Calculations on CdLuNO [No. 51] with DFT (r2SCAN) (remark: doubtful: two programs disagree under PBEsol) yield a relative permittivity ε$_{r}$ (electronic contribution, averaged over directions) of 5.590 and a polarization-averaged long-wavelength refractive index of 2.364.
Calculations on cubic BAs [No. 216] (at 12 GPa) with r2SCAN+D4 yield a relative permittivity ε$_{r}$ (electronic contribution, averaged over directions) of 9.064, a polarization-averaged long-wavelength refractive index of 3.011 and an optical anisotropy Δn (n$_{e}$ − n$_{o}$) of 0.000. Experiment gives BAs (F-43m) at ambient pressure a refractive index of 3.04 (at 908 nm, Fabry-Perot interference).
Calculations on Tl$_{2}$H$_{2}$IBr$_{3}$ [No. 42] with DFT (r2SCAN) yield a relative permittivity ε$_{r}$ (electronic contribution, averaged over directions) of 4.295 and a polarization-averaged long-wavelength refractive index of 2.072.
Calculations on CuAg$_{2}$C$_{3}$N$_{3}$Se$_{3}$ [No. 8] with r2SCAN+D4 yield a relative permittivity ε$_{r}$ (electronic contribution, averaged over directions) of 3.811 and a polarization-averaged long-wavelength refractive index of 1.952.
With DFT (PBEsol), we obtain for monoclinic NaN$_{3}$ a relative permittivity ε$_{r}$ (electronic contribution, averaged over directions) of 2.346 and a polarization-averaged long-wavelength refractive index of 1.532. Experimentally, NaN3 (R-3m) has an electronic permittivity of 2.2 and a refractive index of 1.52 (along c).
With r2SCAN+D3(BJ), we obtain for Sc$_{2}$S$_{2}$O$_{6}$ClF [No. 6] (on the lattice of Sc2Se2O6ClF) a relative permittivity ε$_{r}$ (electronic contribution, averaged over directions) of 3.008 and a polarization-averaged long-wavelength refractive index of 1.734.
Calculations on HgBiSbF$_{8}$ [No. 8] with DFT (PBEsol) yield a relative permittivity ε$_{r}$ (electronic contribution, averaged over directions) of 3.298 and a polarization-averaged long-wavelength refractive index of 1.816.
Calculations on Li$_{5}$CuO$_{4}$ [No. 12] with DFT (PBEsol) (remark: doubtful) yield a relative permittivity ε$_{r}$ (electronic contribution, averaged over directions) of 4.748 and a polarization-averaged long-wavelength refractive index of 2.179.
Calculations on La2SeO5 [Aem2] (at 4 GPa) with DFT (PBEsol) yield a relative permittivity ε$_{r}$ (electronic contribution, averaged over directions) of 4.266 and a polarization-averaged long-wavelength refractive index of 2.066.
With r2SCAN+D3(BJ), we obtain for LiAg3I4 [I-42m] a relative permittivity ε$_{r}$ (electronic contribution, averaged over directions) of 4.145, a polarization-averaged long-wavelength refractive index of 2.036 and an optical anisotropy Δn (n$_{e}$ − n$_{o}$) of -0.002.
Calculations on SrNiTeO$_{6}$ [No. 149] with DFT (PBEsol) (remark: doubtful) yield a relative permittivity ε$_{r}$ (electronic contribution, averaged over directions) of 5.581 and a polarization-averaged long-wavelength refractive index of 2.362.
Calculations on SrYAuSTe$_{2}$ [No. 63] (on the lattice of SrLaAuSTe2) with DFT (PBEsol) (remark: doubtful) yield a relative permittivity ε$_{r}$ (electronic contribution, averaged over directions) of 10.08 and a polarization-averaged long-wavelength refractive index of 3.175.
Calculations on Sr2GaBiO6 [C2/m] (on the lattice of Sr2AuBiO6) with DFT (PBEsol) (remark: doubtful) yield a relative permittivity ε$_{r}$ (electronic contribution, averaged over directions) of 5.182 and a polarization-averaged long-wavelength refractive index of 2.276.
Calculations on Lu$_{2}$BiSbO$_{8}$ [No. 5] with DFT (PBEsol) (remark: doubtful) yield a relative permittivity ε$_{r}$ (electronic contribution, averaged over directions) of 5.795 and a polarization-averaged long-wavelength refractive index of 2.407.
With DFT (r2SCAN), we obtain for Cs2SrCdCl6 [Fm-3m] (+1.6% biaxial strain in the (110) plane, other dimensions held) a relative permittivity ε$_{r}$ (electronic contribution, averaged over directions) of 2.687 and a polarization-averaged long-wavelength refractive index of 1.639.
Calculations on InAsO$_{4}$ [No. 20] with DFT (LDA) yield a relative permittivity ε$_{r}$ (electronic contribution, averaged over directions) of 3.408 and a polarization-averaged long-wavelength refractive index of 1.846.
Calculations on Li$_{2}$AgAuTiS$_{4}$ [No. 23] with DFT (r2SCAN) yield a relative permittivity ε$_{r}$ (electronic contribution, averaged over directions) of 5.681 and a polarization-averaged long-wavelength refractive index of 2.384.
With LDA+U, we obtain for BaTiO$_{3}$ [No. 38] (+4.5% shear strain between [010] and [001]) (remark: doubtful: the cell may not be fully relaxed) a relative permittivity ε$_{r}$ (electronic contribution, averaged over directions) of 5.539. Experiment gives unstrained BaTiO3 (P4mm) an electronic permittivity of 5.76 (square of refractive index).
With DFT (PBEsol), we obtain for CuAlSTe [No. 24] (remark: doubtful) a relative permittivity ε$_{r}$ (electronic contribution, averaged over directions) of 8.884 and a polarization-averaged long-wavelength refractive index of 2.981.
Calculations on ordered Mg$_{0.5}$Cd$_{0.5}$S [No. 7] with DFT (r2SCAN) yield a relative permittivity ε$_{r}$ (electronic contribution, averaged over directions) of 4.835 and a polarization-averaged long-wavelength refractive index of 2.199.
Calculations on Rb2K2BeP2 [R3m] with DFT (PBEsol) (remark: doubtful) yield a relative permittivity ε$_{r}$ (electronic contribution, averaged over directions) of 4.484 and a polarization-averaged long-wavelength refractive index of 2.118.
With DFT (PBEsol), we obtain for Mg2Si2PAs3 [C2] (remark: doubtful) a relative permittivity ε$_{r}$ (electronic contribution, averaged over directions) of 9.923 and a polarization-averaged long-wavelength refractive index of 3.150.
Calculations on Ba$_{2}$InBiO$_{6}$ [No. 148] with DFT (PBEsol) (remark: doubtful) yield a relative permittivity ε$_{r}$ (electronic contribution, averaged over directions) of 6.540 and a polarization-averaged long-wavelength refractive index of 2.557.
Calculations on LiAgInCl3 [Imm2] with DFT (r2SCAN) yield a relative permittivity ε$_{r}$ (electronic contribution, averaged over directions) of 4.055 and a polarization-averaged long-wavelength refractive index of 2.014.
Calculations on KSbTe$_{2}$ [No. 15] with DFT (PBEsol) (remark: doubtful) yield a relative permittivity ε$_{r}$ (electronic contribution, averaged over directions) of 9.321 and a polarization-averaged long-wavelength refractive index of 3.053.
With DFT (r2SCAN), we obtain for AuBS$_{2}$ [No. 122] a relative permittivity ε$_{r}$ (electronic contribution, averaged over directions) of 9.258 and a polarization-averaged long-wavelength refractive index of 3.043.
With DFT (PBEsol), we obtain for Mg$_{3}$SeO$_{2}$ [No. 36] a relative permittivity ε$_{r}$ (electronic contribution, averaged over directions) of 4.259, an average lattice thermal conductivity at 300 K of 7.177 W/(m·K), a mean phonon thermal conductivity κ$_{ph}$ at 300 K, excluding phonon-isotope scattering of 7.358 W/(m·K) and a polarization-averaged long-wavelength refractive index of 2.064.
With DFT (PBEsol), we obtain for RbKMgGeO$_{4}$ [No. 82] a relative permittivity ε$_{r}$ (electronic contribution, averaged over directions) of 2.899, a polarization-averaged long-wavelength refractive index of 1.703 and an optical anisotropy Δn (n$_{e}$ − n$_{o}$) of -0.014.
Calculations on LiRb2TeF [P4/mmm] with DFT (PBEsol) (remark: doubtful) yield a relative permittivity ε$_{r}$ (electronic contribution, averaged over directions) of 4.439 and a polarization-averaged long-wavelength refractive index of 2.107.
Calculations on SrBi$_{2}$O$_{6}$ [No. 162] with BLYP (remark: doubtful) yield a relative permittivity ε$_{r}$ (electronic contribution, averaged over directions) of 4.777 and a polarization-averaged long-wavelength refractive index of 2.186.
Calculations on ordered In$_{0.5}$Al$_{0.5}$S [No. 62] with DFT (PBEsol) (remark: doubtful) yield a relative permittivity ε$_{r}$ (electronic contribution, averaged over directions) of 9.357, an average lattice thermal conductivity at 300 K of 1.018 W/(m·K), a mean phonon thermal conductivity κ$_{ph}$ at 300 K, excluding phonon-isotope scattering of 1.021 W/(m·K) and a polarization-averaged long-wavelength refractive index of 3.059.
Calculations on Mg$_{4}$BeCdTe$_{6}$ [No. 8] with DFT (PBEsol) yield a relative permittivity ε$_{r}$ (electronic contribution, averaged over directions) of 6.367 and a polarization-averaged long-wavelength refractive index of 2.523.